| Compound | Space group | Case | Functional | Remark | Result | expt. |
|---|---|---|---|---|---|---|
| CoAu5 | C2/m | - | DFT (r2SCAN) | - | average DOS within approximately ±0.2 eV of the Fermi level 0.415 states/eV per atom; spin polarization near E_F -35.59 %; maximum spin magnetic moment on a single atom 2.164 μ_B | - |
| Ti2MnFeIr2Al2 | P-4m2, tetragonal | lattice parameters set to Hf2MnFeIr2Al2 values | DFT (PBEsol) | - | net magnetic moment μ 0.12 μ_B/atom | - |
| Ag2AlFeCl6I2 | P1, triclinic | in the ferromagnetic phase | DFT (PBEsol) | - | cell volume per atom 30.6 Å3/atom | - |
| molybdenum diarsenide (MoAs2) | C2/m, monoclinic | - | PBEsol+DMFT | - | computed E_gap 0.00 eV | band gap 0 eV (a metal, no gap) |
| RbAgF6 | R-3m, rhombohedral | - | hybrid DFT (HSE06) | - | formation energy -1.26 eV atom⁻¹ | - |
| ordered In0.4Al0.6As0.6Sb0.4 | Imm2, orthorhombic | +1.5% (001) biaxial strain | AM05 | - | computed E_gap 0.43 eV | - |
| InAlO3 | R3c, rhombohedral | - | DFT (PBEsol) | - | static relative permittivity 13.7 | - |
| anatase titanium dioxide | - | - | hybrid DFT (HSE06) | doubtful: two programs disagree under PBEsol | R(589 nm) 15.02 %; imaginary refractive index (193 nm) 1.113 | - |
| Mo5Ge3 | I4/mcm | - | DFT-LDA | - | average DOS within approximately ±0.4 eV of the Fermi level 0.690 states/eV per atom | - |
| TiLiAu | I4mm, tetragonal | - | DFT-LDA | not the ground state | net magnetic moment μ 0.00 μ_B/atom | - |
| ScBr2I | C2/m, monoclinic | +1.2% (001) biaxial strain | r2SCAN+D3(BJ) | - | computed lowest direct bandgap 3.014 eV | - |
| silver selenide (Ag2Se) | Pn-3m, cubic | - | DFT (PBEsol) | - | cell volume per atom 29.1 Å3/atom | Ag2Se (P212121): volume 19.86 Å³/atom (290 K, diffraction) |
| Sr4NbSb3O14 | Cm | -2% biaxial strain in the (001) plane | SevenNet-l3i5 (machine-learned potential) | - | cell volume per atom 14.2 Å3/atom | - |
| In8B2AsPSb8 | C222 | - | MACE-MPA-0 (machine-learned potential) | - | minimum optical phonon frequency ω_min at the Γ point (imaginary modes negative) 32.95 cm⁻¹ | - |
| Sc2CrCo9 | P4/mmm, tetragonal | - | AM05 | doubtful | average DOS within approximately ±0.4 eV of the Fermi level 1.390 states/eV per atom; spin polarization near E_F -44.39 %; maximum spin magnetic moment on a single atom 1.234 μ_B | - |
| Ru3Co4Sn2 | P-3m1, trigonal | - | AM05+SOC | not the ground state | average DOS within approximately ±0.2 eV of the Fermi level 1.328 states/eV per atom; maximum spin magnetic moment on a single atom 1.330 μ_B; max. abs. orbital moment on a single atom 0.074 μ_B | - |
| Na4Li4HfSnO8 | P-1, triclinic | - | DFT (r2SCAN) | - | computed lowest direct bandgap 3.207 eV | - |
| Ba2TlSbO6 | Fm-3m | -1.5% biaxial strain in the (001) plane | hybrid DFT (HSE06) | - | cell volume per atom 14.6 Å3/atom | - |
| PbCdSTe | R3m, rhombohedral | - | PET-MAD-S 1.6 (machine-learned potential) | without LO-TO splitting | highest Γ-point phonon frequency 241 cm⁻¹ | - |
| Mn3FePt4 | P4/mmm, tetragonal | - | hybrid DFT (HSE06) | not the ground state | net magnetic moment μ 2.19 μ_B/atom | - |
| Ir2NiCuAl6 | Amm2, orthorhombic | - | DFT (r2SCAN) | - | maximum first-shell bond length around nickel 3.117 Å | - |
| SrCdS2O8 | R-3, rhombohedral | lattice parameters set to SrMgS2O8 values | DFT (PBEsol) | - | elastic stiffness constant C33 100.5 GPa; elastic stiffness constant C44 48.23 GPa; Poisson's ratio (Voigt–Reuss–Hill average) 0.317; longitudinal wave velocity of the polycrystalline aggregate 5.463 km/s; isotropic aggregate V_S 2.826 km/s; Debye temperature derived from elastic moduli 415.2 K | - |
| LiNi2As2 | I4/mmm, tetragonal | - | DFT-LDA | - | average DOS within approximately ±0.2 eV of the Fermi level 0.552 states/eV per atom | - |
| InSnBi | Pnma, orthorhombic | - | MACE-MPA-0 (machine-learned potential) | without LO-TO splitting | highest Γ-point phonon frequency 91 cm⁻¹ | - |
| Ga5AlN3As3 | P3m1, trigonal | - | N12-SX | - | computed E_gap 0.00 eV | - |
| Mg2CdY3Cu3 | Amm2, orthorhombic | - | DFT (r2SCAN) | - | a-axis lattice constant 3.946 Å; b-axis length 12.90 Å; cell parameter along the c axis 7.444 Å; ρ 5.421 g cm⁻³; average nearest-neighbour interatomic distance 2.819 Å; shortest bond length from Y to its first coordination sphere 2.979 Å | - |
| LiCdInSe3 | Cm | +1% biaxial strain in the (010) plane | TASK | - | computed lowest direct bandgap 2.370 eV | - |
| VNbCN | C2/m | at 6 GPa | PBEsol+DMFT | - | computed E_gap 0.00 eV | - |
| GdPd2Si2 | I4/mmm, tetragonal | - | CHGNet 0.3.0 (machine-learned potential) | - | cell volume per atom 17.5 Å3/atom | - |
| Ge2SnSe2Te2 | C2/m | - | rev-vdW-DF2 | - | cell volume per atom 27.2 Å3/atom | - |
| ordered Zr0.5Ti0.5NH | P4mm, tetragonal | - | MACE-MPA-0 (machine-learned potential) | without LO-TO splitting | highest Γ-point phonon frequency 1039 cm⁻¹ | - |
| Ni2AuAl4 | R-3m | - | DFT (r2SCAN) | - | cell volume per atom 15.6 Å3/atom | - |